Computed values

Crystal; Space group; Case; Functional; Remark; Result; expt.
ordered AlAs0.25Sb0.75; I-42m; -2.4% biaxial strain in the (001) plane; GGA-PBEsol; -; lowest ω_opt(Γ) (< 0 if imaginary) 62.59 cm⁻¹; -
Zr3Au4; R-3; -; SevenNet-0 (machine-learned potential); -; K_0 139 GPa; -
MnNi3F8; P2/m; -1.6% biaxial strain in the (001) plane; GGA-PBEsol; -; cell volume per atom 11.2 A^3/atom; -
R-Nb2O5; -; -; PBE+D3(BJ); doubtful; "average nearest-neighbor distance ⟨d_NN⟩ 1.861 Å; shortest Nb nearest-neighbor distance 1.785 Å"; -
Nb4V2Ir6Zn; R-3m; -; GGA-PBE; -; enthalpy of formation -0.38 eV/atom; -
ZrS2; Fm-3m; -; r²SCAN; -; cell volume per atom 20.4 A^3/atom; -
SrBaHf2O6; P4/mmm; -; GGA-PBEsol; doubtful: it includes the strain energy of another functional's geometry; enthalpy of formation -3.39 eV/atom; -
Na4RuIrO6; C2; -; GGA-PBEsol; -; theoretical bandgap 0.16 eV; -
Co7Fe3; P3m1; -; GGA-PBE; -; "ρ 8.670 g cm⁻³; average nearest-neighbor distance ⟨d_NN⟩ 2.474 Å; lattice parameter along the a axis 2.492 Å; c-axis length 20.66 Å; average of the 12 shortest interatomic distances from the Fe site 2.522 Å"; -
AgLi3H8N4; I-4; +3% biaxial strain in the (001) plane; MACE-MPA-0+D3(BJ) (machine-learned potential); -; cell volume per atom 9.0 A^3/atom; -
NaLaTi2O6; Amm2; -; HSEsol; -; theoretical minimum direct band gap 3.642 eV; -
Cu2In5; I4/mmm; at 8 GPa; GGA-PBE; -; N(E) within ~0.2 eV of E_F 0.407 states/eV per atom; -
Ba3Ga3Si2VO14; P321; -; SevenNet-0 (machine-learned potential); without LO-TO splitting; highest optical phonon frequency at Γ 948 cm⁻¹; -
V6CoNi; Pm-3; -; GGA-PBE; -; "ρ 6.967 g cm⁻³; average nearest-neighbor distance ⟨d_NN⟩ 2.389 Å; lattice parameter along the a axis 4.655 Å; average of the 12 shortest interatomic distances from the Co site 2.600 Å"; -
In5GaAs6; P-4m2; at 1 GPa; SCAN; -; cell volume per atom 26.8 A^3/atom; -
cuprite-type Ag2O; -; -; GGA-PBEsol; -; "lattice parameter along the a axis 4.707 Å; ρ 7.379 g cm⁻³; average nearest-neighbor distance ⟨d_NN⟩ 2.038 Å; distance from silver to the closest atom in its first coordination shell 2.038 Å; maximum first-shell bond length around silver 2.038 Å"; a = 4.74 Å (C3 (cuprite type), diffraction), density = 7.143 g/cm³ (cubic, 289.8 K)
Sb2WO6; Aea2; +3% biaxial strain in the (010) plane; MACE-MPA-0 (machine-learned potential); doubtful: it relaxed to a cell whose proportions differ from the given one's by over 8%; cell volume per atom 15.4 A^3/atom; unstrained Sb2WO6 (P-1): volume = 14.04 Å³/atom (295 K, diffraction)
Pb6SSe3Te2; P3m1; -; MACE-MPA-0 (machine-learned potential); -; cell volume per atom 31.4 A^3/atom; -
wurtzite GaSb; P63mc; -; revPBE; -; theoretical bandgap 0.00 eV; GaSb (P63mc): band gap = 0.84 eV (nanostructure, monochromated valence EELS onset)
PtNiGe; I-4m2; -; GGA-PBE; -; "N(E) within ~0.2 eV of E_F 0.327 states/eV per atom; average band velocity magnitude at E_F 8.228 10⁵ m/s"; -
NaAlSi2O6 jadeite; -; -0.75% biaxial strain in the (001) plane; r²SCAN; -; "lattice parameter along the a axis 9.357 Å; lattice constant b 8.492 Å; c-axis length 5.238 Å; ρ 3.378 g cm⁻³; average nearest-neighbor distance ⟨d_NN⟩ 1.708 Å; distance from silicon to the closest atom in its first coordination shell 1.593 Å"; "NaAlSi2O6 (C2/c): a = 9.428, b = 8.565, c = 5.226 Å (single crystal, single-crystal X-ray diffraction, on the paper's own axes); unstrained NaAlSi2O6 (pyroxene (jadeite), C2/c): density = 3.32 g/cm³"
AuIn2Sn2; C2/c; +2.4% uniaxial strain along [001]; PET-OMat-S (machine-learned potential); -; "E_strained − E_unstrained 1.317 meV/atom; uniaxial stress (tension positive) 0.677 GPa"; -
GeBi2Te4; -; freestanding sheet; GGA-PBE; doubtful; conduction band minimum below the vacuum level 4.31 eV; -
trigonal Te; P3221; -; WC; -; cell volume per atom 31.9 A^3/atom; volume = 33.99 Å³/atom (diffraction)
B2AlP2As; P3m1; +1.2% uniaxial strain along [0001]; PBE+D3; -; theoretical bandgap 0.50 eV; -
WGeSiO6; P2; -; GGA-PBEsol; -; theoretical minimum direct band gap 0.796 eV; -
MnPtNi2; Pmmm; -; PET-OMat-S (machine-learned potential); without LO-TO splitting; highest optical phonon frequency at Γ 241 cm⁻¹; -
LiInO2; R-3m; -; r²SCAN; -; average electron effective mass 0.34 m0; -
SnSi3CGe3; Pmm2; -3.6% biaxial strain in the (001) plane, other dimensions held; GFN1-xTB (tight binding); -; "N(E) within ~0.2 eV of E_F 0.141 states/eV per atom; E_strained − E_unstrained 36.56 meV/atom; mean in-plane stress (negative in compression) -8.733 GPa"; -
AuCu3-type YIn3; -; -; GGA-PBE; -; "polycrystalline Poisson's ratio ν (Hill average) 0.298; longitudinal wave speed c_L in a polycrystal 3.495 km s⁻¹; transverse sound velocity v_t of the polycrystalline aggregate 1.873 km s⁻¹; θ_D from the mean sound velocity 212.4 K"; -
SrPd2AsGe; I4mm; -; PET-MAD-S 1.6 (machine-learned potential); -; K_0 81 GPa; -
NaS; Pm-3m; -; PET-MAD-S 1.6 (machine-learned potential); -; enthalpy of formation -0.61 eV/atom; Na2S2 (β, P-62m): formation enthalpy = -397.06 kJ/mol (single crystal, 298.15 K)